## Mg2SiO4 [Fd-3m], +2% uniaxial strain along [001], other dimensions held
HSE06@PBE results
calculated lowest direct bandgap: 6.698 eV
lab value: unstrained Mg2SiO4 (forsterite, olivine, Pnma): band gap 8.8 eV (approximate)

## HfVS$_4$ [I-4m2], at 5 GPa
MACE-MPA-0 (machine-learned potential) results
cell volume per atom: 18.7 Å3/atom

## LiBiCl$_4$ [C2/m]
PBE+D3(BJ) results
remark: doubtful
orientationally averaged effective hole mass (harmonic average): 1.596 m_0

## MnS (manganese monosulfide) [P6$_3$/mmc]
DFT (PBEsol) results
remark: not the ground state
net magnetization: 1.00 μB per atom

## V$_2$S$_5$ (divanadium pentasulfide) [I4/mmm]
DFT-LDA results
mean density of states in a window of roughly ±0.2 eV centred on E$_F$: 0.633 states/eV per atom
energy relative to the Cmmm phase: 140.6 meV atom⁻¹

## Pb$_3$Hf$_2$SnO$_9$ [P4mm]
DFT (PBEsol) results
cell volume per atom: 13.9 Å3/atom

## MgPtMnO$_4$ [Imma], spins ferromagnetic
r2SCAN meta-GGA results
largest on-site spin moment: 3.709 μB

## Co2GaAl [P4/mmm], +0.8% biaxial strain in the (100) plane
DFT (PBE) results
mean density of states in a window of roughly ±0.2 eV centred on E$_F$: 0.542 states/eV per atom
average Fermi velocity: 2.538 10⁵ m/s
strain energy E$_s$: 1.068 meV atom⁻¹
mean biaxial stress (tension positive): 1.941 GPa

## Ge2ZrSiO6 [Pmm2]
DFT (PBEsol) results
average electron effective mass: 0.38 m_0

## Sn$_2$CSi$_5$ [Cmm2]
PET-OMat-S (machine-learned potential) results
cell volume per atom: 20.7 Å3/atom

## K$_2$SnBr$_6$ (potassium hexabromostannate) [P4/mnc]
DFT (PBE) results
cell volume per atom: 35.5 Å3/atom

## CdZnO2 [Pmc21], +0.75% biaxial strain in the (010) plane
PBE+D3(BJ) results
calculated electronic band gap: 0.20 eV

## KNbS3 [R3m], +1.5% uniaxial strain along [0001]
DFT (PBE) results
a: 6.901 angstrom
lattice parameter c: 8.836 angstrom
ρ$_{calc}$: 3.120 g/cm3
mean distance to the closest neighbouring atom: 2.510 angstrom
shortest center-to-vertex distance in the S coordination polyhedron: 2.275 angstrom
maximum first-shell bond length around sulfur: 2.275 angstrom

## KSn$_2$Cl$_5$ [I4/mcm]
r2SCAN meta-GGA results
ρ$_{calc}$: 3.352 g/cm3
mean distance to the closest neighbouring atom: 2.730 angstrom
a: 8.016 angstrom
lattice parameter c: 14.00 angstrom
average distance from the Cl site to its first coordination shell: 2.770 angstrom

## Al$_2$GaP$_2$As [P3m1]
PET-MAD-S 1.6 (machine-learned potential) results
cell volume per atom: 21.2 Å3/atom

## BAs (boron arsenide) [P6$_3$/mmc]
DFT-LDA results
frequency of the lowest Γ-point optical mode (negative values denote imaginary frequencies): 30.27 cm⁻¹

## BaSrTi$_2$O$_6$ (BST50) [Amm2], -1.5% uniaxial strain along [001]
r2SCAN meta-GGA results
calculated lowest direct bandgap: 2.610 eV
lab value: BaSrTi2O6 (alloy, Pm-3m): smallest direct gap 3.96 eV (film, optical transmittance)

## NbMnFe4 [P-6m2]
DFT (PBEsol) results
cell volume per atom: 12.1 Å3/atom

## K2CdF2Cl2 [P4/mmm]
r²SCAN+rVV10 results
orientationally averaged effective hole mass (harmonic average): 1.151 m_0

## In$_3$Cu$_5$O$_4$ [C2/m], at 15 GPa
DFT (PBE) results
ρ$_{calc}$: 7.774 g/cm3
mean distance to the closest neighbouring atom: 2.028 angstrom
shortest center-to-vertex distance in the Cu coordination polyhedron: 1.848 angstrom
maximum first-shell bond length around copper: 1.905 angstrom
volume change: -27.06 %

## beta-YDS, +3% biaxial strain in the (001) plane
DFT (PBEsol) results
maximum first-shell bond length around silicon: 1.654 angstrom
lattice strain perpendicular to the (001) planes: -3.476 %

## BaAl$_2$HfO$_6$ [P4/mmm], on the lattice of PbAl2HfO6
HSE06@PBE results
calculated electronic band gap: 3.93 eV

## ScCoGa5 [P4/mmm]
DFT (PBE) results
cell volume per atom: 16.3 Å3/atom

## HfTi$_8$ [Amm2]
DFT (PBEsol) results
formation enthalpy: 0.02 eV per atom

## InTe (indium monotelluride) [R3m]
r²SCAN+D3(BJ) results
remark: doubtful: it includes the strain energy of another functional's geometry
formation enthalpy: -0.45 eV per atom
lab value: InTe (I4/mcm): formation enthalpy -17.2 kcal/mol (298 K)

## AgInSn$_2$ [P-6m2]
TPSS results
calculated electronic band gap: 0.00 eV

## In4BP5 [Cm]
PET-OMAD-S (machine-learned potential) results
frequency of the lowest Γ-point optical mode (negative values denote imaginary frequencies): 53.76 cm⁻¹

## LiHgFeF6 [P-31c]
PBE+U results
a: 5.253 angstrom
lattice parameter c: 9.939 angstrom

## NaCl-type tin(II) selenide
r2SCAN meta-GGA results
cell volume per atom: 27.1 Å3/atom
lab value: volume 27.27 Å³/atom (diffraction)

## CdAlS2Cl [P2/m], on the lattice of CdScS2Cl
r2SCAN meta-GGA results
average electron effective mass: 0.22 m_0

## NiSnSb$_2$ [R3m]
DFT-LDA results
cell volume per atom: 27.3 Å3/atom

## rutile germanium oxide
r2SCAN meta-GGA results
incompressibility: 248 GPa
lab value: bulk modulus 257.6 GPa (rutile structure, 298 K, adiabatic)